{"compound": "MnAlGe", "space_group": "I4mm", "method": "WC", "enthalpy of formation [eV atom⁻¹]": -0.24}
{"compound": "Cd2OTe", "space_group": "I-42d", "method": "HSE06", "calculated band gap [eV]": 0.47}
{"compound": "KGaGeSe3S", "space_group": "P1", "method": "HSE06", "transverse wave speed cT in a polycrystalline solid [km s⁻¹]": 1.800, "θD from elastic constants [K]": 193.1}
{"compound": "molybdenum trisulfide", "space_group": "Imma", "system": "-1% equibiaxial strain in (001)", "method": "HSE06", "cell volume per atom [A^3/atom]": 18.8}
{"compound": "BaAs2B2O7", "space_group": "R32", "method": "LDA", "calculated band gap [eV]": 3.79}
{"compound": "Ge2S3Se", "space_group": "P-3m1", "method": "rVV10", "G_VRH [GPa]": 21.26, "modulus of elasticity (Hill average) [GPa]": 54.16, "C11 [GPa]": 128.1, "C12 [GPa]": 39.54, "C13 [GPa]": 17.06}
{"compound": "copper zinc silicon sulfide", "space_group": "Pc", "system": "-1% strain applied along the [100] axis", "method": "PET-OMat-S (machine-learned potential)", "cell volume per atom [A^3/atom]": 18.3, "experimental value": "unstrained Cu2ZnSiS4 (Pmn21): volume 18.26 Å³/atom (296 K, diffraction)"}
{"compound": "Sr2ScSbO6", "space_group": "R-3", "method": "r2SCAN+D3(BJ)-ATM", "cell volume per atom [A^3/atom]": 12.9}
{"compound": "FeCoNi2", "space_group": "P4/mmm", "system": "(001) in-plane biaxial strain of +2%, no out-of-plane cell relaxation", "method": "PBEsol", "near-Fermi-level density of states (DOS, window half-width ≈ 0.2 eV) [states/eV per atom]": 0.807, "average band velocity magnitude at EF [10⁵ m/s]": 3.175, "spin polarisation in the vicinity of the Fermi level [%]": -60.40, "maximum local spin moment [μB]": 2.784, "energy relative to the unstrained structure [meV/atom]": 12.80, "avg. in-plane stress (+ = tension) [GPa]": 8.877}
{"compound": "Pd2AgS3", "space_group": "P-3m1", "method": "LDA", "remark": "doubtful: the gap is so narrow that the bands may be crossed or inverted", "calculated band gap [eV]": 0.08}
{"compound": "PtAuCuZn", "space_group": "Pmmm", "method": "PBEsol", "cell volume per atom [A^3/atom]": 14.1}
{"compound": "Ca4P2HI", "space_group": "R-3m", "method": "LDA", "directionally averaged hole effective mass (harmonic mean) [m_0]": 0.839}
{"compound": "Ta7Al", "space_group": "Cmmm", "method": "HSE06", "remark": "doubtful: the average over energy may be far from the value at the Fermi level itself, and can even change the other way", "near-Fermi-level density of states (DOS, window half-width ≈ 0.2 eV) [states/eV per atom]": 0.956}
{"compound": "NbSe2", "space_group": "R-3m", "method": "HSE06+D3(BJ)", "remark": "without LO-TO splitting", "highest-frequency Γ mode without LO–TO splitting [cm⁻¹]": 340}
{"compound": "HgZn4SSe4", "space_group": "R3m", "system": "(10-10) in-plane biaxial strain of +1%, no out-of-plane cell relaxation", "method": "PBEsol", "energy relative to the unstrained structure [meV/atom]": 2.091, "avg. in-plane stress (+ = tension) [GPa]": 1.434}
{"compound": "CrB-type YGe", "system": "under +2.4% shear between [010] and [100]", "method": "HSE06", "lowest ω_opt(Γ) (< 0 if imaginary) [cm⁻¹]": 110.1}
{"compound": "YScN2", "space_group": "Cmmm", "method": "PET-OMAD-S (machine-learned potential)", "lowest ω_opt(Γ) (< 0 if imaginary) [cm⁻¹]": 73.22}
{"compound": "MgScCu2", "space_group": "Fm-3m", "method": "PBEsol", "remark": "without LO-TO splitting", "highest-frequency Γ mode without LO–TO splitting [cm⁻¹]": 278}
{"compound": "Sc4GeSe2Te", "space_group": "P2/m", "method": "MACE-MPA-0 (machine-learned potential)", "G_VRH [GPa]": 44.21, "modulus of elasticity (Hill average) [GPa]": 107.8, "Poisson's ratio from the Hill-averaged bulk and shear moduli": 0.219, "polycrystalline longitudinal sound velocity [km s⁻¹]": 4.923, "transverse wave speed cT in a polycrystalline solid [km s⁻¹]": 2.951, "θD from elastic constants [K]": 346.9}
{"compound": "SnSiS4", "space_group": "I-4", "system": "on the lattice of GeSiS4", "method": "LDA", "calculated band gap [eV]": 1.69}
{"compound": "TiAuGa", "space_group": "F-43m", "system": "keeping the HfAuGa lattice", "method": "HSEsol", "calculated band gap [eV]": 0.86}
{"compound": "Al3As2P", "space_group": "Imm2", "method": "PBEsol", "enthalpy of formation [eV atom⁻¹]": -0.48}
{"compound": "Sc2TiMgN", "space_group": "P4/mmm", "method": "LDA", "cell volume per atom [A^3/atom]": 16.2}
{"compound": "tellurium", "space_group": "P3121", "system": "+0.5% strain applied along the [0001] axis", "method": "PBEsol", "remark": "doubtful: it relaxed to a cell whose proportions differ from the given one's by over 8%; without LO-TO splitting", "highest-frequency Γ mode without LO–TO splitting [cm⁻¹]": 125, "experimental value": "unstrained Te (P3221): highest zone-centre phonon 141 cm⁻¹ (Raman at room temperature)"}
{"compound": "B1 aluminum nitride", "system": "-0.5% equibiaxial strain in (111)", "method": "N12", "cell volume per atom [A^3/atom]": 7.9, "experimental value": "unstrained AlN (P63mc): volume 10.43 Å³/atom (diffraction)"}
{"compound": "TaNb2Au3", "space_group": "P4/mmm", "method": "SG4", "lowest ω_opt(Γ) (< 0 if imaginary) [cm⁻¹]": 68.06}
{"compound": "V4Si3Ge", "space_group": "R3", "method": "LAK", "remark": "doubtful: it includes the strain energy of another functional's geometry", "formation energy referenced to the P213 phases of VGe and VSi [meV/atom]": 7.747}
{"compound": "sodium zinc antimonide", "space_group": "F-43m", "method": "BEEF-vdW", "polycrystalline longitudinal sound velocity [km s⁻¹]": 3.213, "transverse wave speed cT in a polycrystalline solid [km s⁻¹]": 1.567, "θD from elastic constants [K]": 175.8}
{"compound": "Y3N2", "space_group": "P-3m1", "method": "optB88-vdW", "cell volume per atom [A^3/atom]": 18.3}
{"compound": "Sn5Si2C", "space_group": "P3m1", "method": "mBEEF", "enthalpy of formation [eV atom⁻¹]": 0.44}
{"compound": "A-type Y2O3", "space_group": "P-3m1", "system": "+0.8% biaxial strain in the (0001) plane", "method": "r2SCAN", "lowest ω_opt(Γ) (< 0 if imaginary) [cm⁻¹]": 140.7, "relative permittivity εr (electronic contribution, averaged over directions)": 4.118, "orientationally averaged refractive index in the long-wavelength limit": 2.029, "refractive index difference ne − no": -0.042, "experimental value": "unstrained Y2O3 (Ia-3): electronic permittivity 3.7 (from n squared); unstrained Y2O3 (bixbyite, Ia-3): refractive index 1.91 (at 589 nm)"}
{"compound": "ScAuZnAl", "space_group": "F-43m", "method": "HSE06", "C44 [GPa]": 58.57, "Poisson's ratio from the Hill-averaged bulk and shear moduli": 0.346, "polycrystalline longitudinal sound velocity [km s⁻¹]": 4.376, "transverse wave speed cT in a polycrystalline solid [km s⁻¹]": 2.123, "θD from elastic constants [K]": 276.0}